[r2SCAN+rVV10] C11H16BrN (space group P2_1): atomic volume = 9.3 Å³/atom
[r2SCAN meta-GGA] Cu2CeSi2 (space group I4/mmm): atomic volume = 16.4 Å³/atom [observed: volume = 16.59 Å³/atom (198 K, diffraction)]
[r2SCAN meta-GGA] Ca2Rh3P3 (space group Pmmn): atomic volume = 16.7 Å³/atom
[r2SCAN+rVV10] K2[B(OH)3](C2O4) (space group Pnma): atomic volume = 11.7 Å³/atom [observed: volume = 12.13 Å³/atom (302 K, diffraction)]